Simulation summary

vdW-DF-cx gives MoO$_6$Sr$_3$ (P2$_1$/c) a calculated lowest direct band-gap energy E$_{dir}$ of 2.444 eV.

Measurements on BaSe (phase not stated) find a smallest direct gap of 3.66 eV (2 K, at X). evGW0@r2SCAN predicts that barium selenide (P6$_3$/mmc) has a calculated lowest direct band-gap energy E$_{dir}$ of 3.397 eV.

DFT (PBEsol) gives AlAu$_5$Zn$_4$ (P4/mmm) a density of electronic states g(E) within roughly 0.2 eV on either side of the Fermi level of 0.231 states/eV per atom.

GW (G0W0@HSE06) predicts that CaSr$_4$Te$_5$ (R$\bar{3}$m) has a calculated lowest direct band-gap energy E$_{dir}$ of 3.769 eV.

r2SCAN meta-GGA gives TaWAl10 (P312) an elastic stiffness constant C$_{33}$ of 283.6 GPa, an elastic stiffness constant C$_{44}$ of 105.1 GPa, a polycrystalline Poisson's ratio ν (Hill average) of 0.197, a polycrystalline P-wave velocity of 6.831 km s⁻¹, a S-wave velocity of the polycrystalline material of 4.196 km s⁻¹ and a θ$_D$ from the mean sound velocity of 552.9 K.

r2SCAN+D3(BJ) predicts that AgNCO (P21/m) (at 3 GPa) has an electron band mass of 1.49 m0.

HSE06 hybrid DFT predicts that Pb4GeS2Se3 (R-3m) has a volume per atom of 27 Å^3/atom.

rev-vdW-DF2 gives Br$_7$Nb$_3$Te (P3m1) an enthalpy of formation of -1.1 eV per atom.

When Pd2Ga (Pnma) is measured, the formation enthalpy is -193 kJ/mol (give or take 0.021, by high-temperature direct synthesis calorimetry). PET-OMat-S (machine-learned potential) gives Pd2Ga (C2/m) an enthalpy of formation of -0.6 eV per atom.

MS2 predicts that AlB$_2$P$_2$Sb (P3m1) has a direction-averaged hole mass m$_h$ (harmonic mean) of 0.314 m0.

PET-OMAD-S (machine-learned potential) gives titanium monosulfide (P$\bar{6}$m2) (+2.4% equibiaxial strain in (11$\bar{2}$0)) an energy difference ΔE with respect to the unstrained lattice of 16.07 meV per atom and an average in-plane stress (tensile positive) of 7.322 GPa.

HSE06 hybrid DFT predicts that Rb$_2$SbScTe$_4$ (P2/m) has a calculated E$_g$ of 1.7 eV.

DFT (PBEsol) predicts that Co$_8$Ir (I4/mmm) has a volume per atom of 11 Å^3/atom.

r2SCAN meta-GGA predicts that AlPd$_6$Te (P4/mmm) has a crystal density of 10.55 g/cc, a mean nearest-neighbour (NN) spacing of 2.744 angstrom, an a-axis lattice constant of 3.966 angstrom, a lattice constant c of 7.936 angstrom and an average Al-site bond length (12 nearest neighbors) of 2.751 angstrom.

PET-OMat-S (machine-learned potential) gives NiPt$_2$Ru$_3$ (R3m) a volume per atom of 17 Å^3/atom.

WC predicts that AlGaO$_2$Zr$_{12}$ (R$\bar{3}$) (+1.5% equibiaxial strain in (0001)) has a density of electronic states g(E) within roughly 0.4 eV on either side of the Fermi level of 0.907 states/eV per atom.